Simulation summary

hcp palladium in P6_3/mmc; DFT-PBEsol; Drude plasma energy (mean over directions) 6.634 eV; Drude plasma energy (in the basal plane) 6.608 eV; Drude plasma energy (along c) 6.685 eV; resistivity times mean free path, ρλ (mean over directions) 4.087 10⁻¹⁶ Ω m²; resistivity times mean free path, ρλ (in the basal plane) 3.897 10⁻¹⁶ Ω m²; resistivity times mean free path, ρλ (along c) 4.530 10⁻¹⁶ Ω m² [observed: Pd (Fm-3m): plasma energy 5.5 eV, plasma energy 5.46 eV (Drude fit by eye to infrared optical constants), plasma energy 5.67 eV (from infrared Drude fit, optical)]
platinum(IV) sulfide, two-dimensional crystal, double layer, interlayer rotation 180°, S–S eclipsed across the interface; r2SCAN+D3(BJ)+SOC; electron affinity 4.7 eV
TaVC2 in Imm2; PET-OMat-S (machine-learned potential); elastic Debye temperature 558.3 K
PdFe2 in I4/mmm; MACE-MPA-0 (machine-learned potential); volume 13 Å³/atom
SnGe3TeSe2S in Pm, 3:3 superlattice; SCAN (remark: doubtful: it includes the strain energy of another functional's geometry); formation energy -0.2 eV/atom
CuPt-ordered Ga2AsSb in R3m; DFT (LDA); volume 25 Å³/atom
MnFeCo4Ni2 in P3m1, 1 + 1 superlattice; MEAM (force field); shear modulus (Hill average) 78.53 GPa; Young's modulus (Hill average) 207.3 GPa; elastic constant C11 305.6 GPa; elastic constant C12 143.7 GPa; elastic constant C13 126.7 GPa; elastic constant C33 321.6 GPa
AlGaN2 in P3m1, 1 + 1 superlattice; SevenNet-0+D3(BJ) (machine-learned potential); volume 11 Å³/atom
Nb2AsP in Imm2; DFT-r2SCAN; density of states within about 0.4 eV of the Fermi level 0.260 states/eV per atom
NbSiC2 in P63mc; WC; density of states within about 0.4 eV of the Fermi level 0.399 states/eV per atom
BaNi2P2 in I4/mmm; DFT-r2SCAN (remark: doubtful: it includes the strain energy of another functional's geometry); formation energy -0.9 eV/atom
Zn2GeSe2S2 in Fmm2, 3:3 superlattice; DFT (LDA); mean distance from Se to its 3 nearest neighbours 2.392 Å
BaSrHf2O6 in Fm-3m; SevenNet-0 (machine-learned potential); formation energy -3.4 eV/atom
Hf2S2SeTe in Cm; r2SCAN+D3(BJ); formation energy -1.6 eV/atom
SnSeTe, sheet, two layers, parallel, Te over Sn; PBE+D3(BJ); computed band gap 0.0 eV
InGaPAs in Pmm2, 1:1 superlattice; PET-OMAD-S (machine-learned potential); shear modulus (Hill average) 32.02 GPa; Young's modulus (Hill average) 82.35 GPa; Poisson's ratio (Hill average) 0.286; Vickers hardness (empirical estimate) 4.834 GPa; longitudinal speed of sound in a polycrystal 4.611 km/s; transverse speed of sound in a polycrystal 2.524 km/s
CsKAl2F8 in P-4m2, 2:2 superlattice; DFT-r2SCAN (remark: doubtful); hole mass (harmonic mean over directions) 5.325 m_e
GaSe, sheet, two layers, turned 180°, Se over Ga; PBE+D3(BJ); lattice constant a 3.776 Å; mean distance to the nearest neighbour 2.468 Å; height between the outermost atoms 12.84 Å; spacing of the two layers' centres 8.004 Å
Cd2Hg2SeSTe2 in Pmm2, 1:1 superlattice; DFT-PBEsol; volume 31 Å³/atom
InGaAlAs3 in Pc, 2:2 superlattice; HSE06@PBE; computed band gap 1.2 eV
YAlN2 in P3m1; DFT-PBEsol; static dielectric constant 12
MnCoPtNi in Pmmm; DFT-PBE; magnetic moment 1.4 μB/atom
tin(IV) sulfide, two-dimensional crystal, bilayer, 0° twist, S atop S; DFT-HSE06; ionization potential 7.3 eV
AlInB2Sb4 in P-4m2, 1:1 superlattice; PBE+D3(BJ); bulk modulus 67 GPa
WSSe, two-dimensional crystal, parallel-stacked bilayer with S in the hollow position; DFT-HSE06 (remark: doubtful); ionization potential 4.7 eV
B2PSb in R3m; revPBE; electron effective mass 0.31 m_e
ZrSnSi4C2Ge4 in Pmm2, 1:1 superlattice; SevenNet-0 (machine-learned potential); formation energy 0.2 eV/atom
AlAg in P4/mmm, 1 + 1 superlattice; DFT-PBE; density of states within about 0.4 eV of the Fermi level 0.366 states/eV per atom; Drude plasma energy (mean over directions) 8.456 eV; Drude plasma energy (in the basal plane) 8.473 eV; Drude plasma energy (along c) 8.421 eV; resistivity times mean free path, ρλ (mean over directions) 8.201 10⁻¹⁶ Ω m²; resistivity times mean free path, ρλ (in the basal plane) 8.019 10⁻¹⁶ Ω m²
MnPtSe2 in Pmma; PET-OMat-S (machine-learned potential) (remark: doubtful: it relaxed to a cell whose proportions differ from the given one's by over 8%); bulk modulus 42 GPa
Mn2NiCuBi2 in P-4m2; SevenNet-0 (machine-learned potential); bulk modulus 83 GPa
GaS, sheet; PBE+D3 (remark: doubtful: it includes the strain energy of another functional's geometry); formation energy -0.7 eV/atom
HgZnSeS in P3m1; DFT-r2SCAN; volume 24 Å³/atom